* Fe2Co2PtNi in P4mm, tetragonal: GGA-PBE DOS within ~0.4 eV of E_F 0.870 states/eV per atom, spin polarization near the Fermi level -53.74 %, max. atomic spin moment m_s 2.815 Bohr magnetons
* MgTa2O6(001) in P4_2/mnm, tetragonal, slab thickness = 13.8 Å: PET-OMat-S (machine-learned potential) surface energy per unit area 1.94 J m⁻²
* MgO in Fm-3m, (110) surface, 15.0 Å film: GGA-PBE average nearest-neighbor distance 2.079 Å, vertical distance between the film's topmost and bottommost nuclei 13.44 Å, shortest interatomic contact 2.020 Å
* ordered Zr0.75Ti0.25O2 in I-42m, tetragonal, neutral O vacancy defect (4-fold site), relative to the pure elements, supercell of 24 atoms: GGA-PBE E_form 5.49 eV
* TaMoPt4Si6 in Pm, monoclinic, As-for-Si substitution (site 3 of 6), site fraction 1/12: PET-OMAD-S (machine-learned potential) substitution energy 1.04 eV
* MoGeSi in I4mm, (100) surface, 8.2 Å film: GGA-PBEsol DOS within ~0.2 eV of E_F 0.665 states/eV per atom
* InBi(100) in P4/nmm, tetragonal, slab thickness = 7.4 Å: PET-OMat-S (machine-learned potential) surface energy per unit area 0.31 J m⁻²
* IrCu(110) in P4/mmm, tetragonal, slab thickness = 3.8 Å: GGA-PBEsol E_vac − E_F 5.34 eV
* CuNiTe2, (10-10) film, about 7 Å thick, with S for the outermost Te: GGA-PBEsol calculated electronic band gap 0.00 eV
* SiC in R3m, (11-20) surface, 4.6 Å film: GGA-PBEsol average nearest-neighbor distance 1.714 Å, vertical distance between the film's topmost and bottommost nuclei 3.222 Å, shortest interatomic contact 1.378 Å
* AlCu2InO4(11-20) in P-3m1, trigonal, slab thickness = 7.8 Å: HSE VBM depth below vacuum 5.24 eV
* HfWO5 in Pmm2, orthorhombic: r²SCAN calculated width of the largest electronic gap close to E_F 0.312 eV, calculated gap between the highest occupied and lowest unoccupied levels 0.312 eV
* ordered Mg0.8Zn0.2O in C2/m, monoclinic, As-for-O substitution (next to 5 Mg and 1 Zn), site fraction 1/15: GGA-PBE total spin moment per cell 1 Bohr magnetons, max. atomic spin moment m_s 0.673 Bohr magnetons
* InGaPAs(11-20) in P3m1, trigonal, slab thickness = 6.2 Å: GGA-PBE average nearest-neighbor distance 2.438 Å, vertical distance between the film's topmost and bottommost nuclei 4.580 Å, shortest interatomic contact 2.326 Å
* Sc2Pt3Si2 in Pbam, neutral Pt-on-Si antisite, 28-atom cell: GGA-PBE DOS within ~0.4 eV of E_F 0.367 states/eV per atom
* B2 MgAu: DFT-LDA cell volume per atom 16.7 Å³ per atom; vs experiment: volume 17.48 Å³/atom (diffraction)
* rock-salt TiN(001), slab thickness = 4.3 Å: GGA-PBE surface energy per unit area 1.34 J m⁻²
* Mg4SeTe3 in Cm, (010) surface, 6.8 Å film: DFT-LDA calculated electronic band gap 2.56 eV
* 3R-MoS2: non-SCC DFTB+LJ (tight binding) average electron effective mass 0.89 m_0; vs experiment: MoS2 (P63/mmc): electron mass 0.85 m_e (approximate, electron-doped surface layer, density of order 1e13 cm-2, ARPES)
* VSe2 in P-3m1, trigonal, two-dimensional structure, 2-layer-thick film: PBE+D3(BJ) average nearest-neighbor distance 2.473 Å, out-of-plane distance between the outermost atoms 9.189 Å, mean spacing of neighbouring layers 6.010 Å
* Hf2N2S in P6_3/mmc, hexagonal: SevenNet-l3i5 (machine-learned potential) wavenumber of the lowest-lying optical phonon at the Brillouin zone centre (negative if imaginary) 45.59 1/cm
* HfZrMo2Si2 in Pmc2_1, orthorhombic, neutral O at an interstitial site, 24-atom supercell: GGA-PBEsol DOS within ~0.4 eV of E_F 0.453 states/eV per atom
* Sc2AlInN4 in Pmm2, orthorhombic, neutral In vacancy defect, 32-atom supercell, -1.6% in-plane biaxial strain, (001)-oriented in the ordered crystal's frame: GGA-PBEsol avg. 1NN radial relaxation around the defect (+ outward, − inward) 0.030 Å, maximum host-atom displacement Δr_max 0.101 Å
* Bi2TeSe2 in C2/m, monoclinic: PBE+D3(BJ) (remark: doubtful: the gap is so narrow that the bands may be crossed or inverted) calculated electronic band gap 0.08 eV; vs experiment: Bi2TeSe2 (alloy, R-3m): band gap 0.25 eV (ARPES at 10-80 K)